Computed values

Crystal	Symmetry	System	Method	Result	measured
Ba2LaRuO6	R-3	-	HSE06	length of lattice vector a 6.060 Å; length of lattice vector c 14.64 Å; crystal density 6.534 g/cc; average distance from each atom to its closest neighbor 2.154 Å	-
CoCu6Al7	P2/m	ε_biax = -1.5% in the (001) plane	r²SCAN	length of lattice vector a 6.467 Å; unit cell dimension b 2.853 Å; length of lattice vector c 9.614 Å; crystal density 5.981 g/cc; average distance from each atom to its closest neighbor 2.503 Å; min. Cu–1NN distance 2.523 Å	-
GaBiS	C2/m	-	HSE06+D3	length of lattice vector a 12.25 Å; unit cell dimension b 3.882 Å; length of lattice vector c 7.525 Å; crystal density 6.186 g/cc; average distance from each atom to its closest neighbor 2.470 Å; β (conventional cell) 111.2 degrees	-
Ti3Re8Al	P3m1	ε_biax = +3% in the (0001) plane	r²SCAN	length of lattice vector a 5.302 Å; length of lattice vector c 8.143 Å; crystal density 13.90 g/cc; average distance from each atom to its closest neighbor 2.671 Å; min. Al–1NN distance 2.947 Å; longest center-to-vertex distance in the Al coordination polyhedron 3.223 Å	-
CH3F	P2_1/c	-	HSE06+D3	length of lattice vector a 3.928 Å; unit cell dimension b 7.482 Å; length of lattice vector c 6.781 Å; crystal density 1.239 g/cc; average distance from each atom to its closest neighbor 1.151 Å; β (conventional cell) 113.7 degrees	-
CuInI4	C2/m	at 2 GPa	r2SCAN+D3(BJ)	length of lattice vector a 13.27 Å; unit cell dimension b 4.069 Å; length of lattice vector c 6.979 Å; crystal density 6.143 g/cc; average distance from each atom to its closest neighbor 2.831 Å; min. Cu–1NN distance 2.825 Å	-
CsKUBr6	F-43m	+1% biaxial strain in the (111) plane	PBEsol	length of lattice vector a 10.93 Å; crystal density 4.525 g/cc; average distance from each atom to its closest neighbor 2.989 Å; min. K–1NN distance 3.835 Å; longest center-to-vertex distance in the K coordination polyhedron 3.886 Å; ε_⊥ (normal to the (111) plane) -0.674 %	-
δ-hafnium nitride	-	-	r²SCAN	length of lattice vector a 4.511 Å; crystal density 13.93 g/cc; average distance from each atom to its closest neighbor 2.256 Å	a = 4.52 Å (experimental value quoted from Structure Reports), density = 14 g/cm³ (theoretical density)